Calculated properties

Compound, Space group, Theory, Result, measured
Sr4CaPtTl2, Fmmm, DFT-r2SCAN, average volume per atom 35 Å³/atom, -
K3VO4, Cmc21, DFT-r2SCAN, average volume per atom 18 Å³/atom, K3VO4 (I-42m): volume 17.82 Å³/atom (diffraction)
CoMnI4, P2221, r²SCAN+U, maximum magnetic moment on an individual atom 4.52 μB; magnetisation μ_0M 0.00 T; energy of the lowest non-ferromagnetic order relative to the ferromagnetic state -34 meV per magnetic atom, -
LaIr2B2, I4/mmm, DFT-r2SCAN, net magnetic moment μ 0.0 Bohr magnetons per atom, -
CsAlTi2O6, C2/c, r²SCAN+rVV10, bulk modulus B 87 GPa, -
Ag2MgF8, C2/m, DFT-r2SCAN, ΔE_f -1.9 eV atom⁻¹, -
trirutile-type NiSb2O6, -, r²SCAN+rVV10, maximum magnetic moment on an individual atom 1.67 μB; magnetisation μ_0M 0.23 T; energy of the lowest non-ferromagnetic order relative to the ferromagnetic state 1 meV per magnetic atom, "ordered moment 1.6 μB (for Ni, 1.5 K, neutron powder diffraction)"
lacunar spinel GaTi4S8, -, DFT-PBE, average volume per atom 19 Å³/atom, -
Ac3ScTe6, R-3c, r²SCAN+D4, average volume per atom 35 Å³/atom, -
Cr3(PO4)2, C2, r²SCAN+U, net magnetic moment μ 0.3 Bohr magnetons per atom, -
cubic BaMoO3, -, DFT-r2SCAN, net magnetic moment μ 0.0 Bohr magnetons per atom, -
FeGaO(PO4), C2/m, DFT-r2SCAN, density ρ 4.09 g/cm³; crystal binding energy relative to isolated atoms 5.19 eV atom⁻¹, -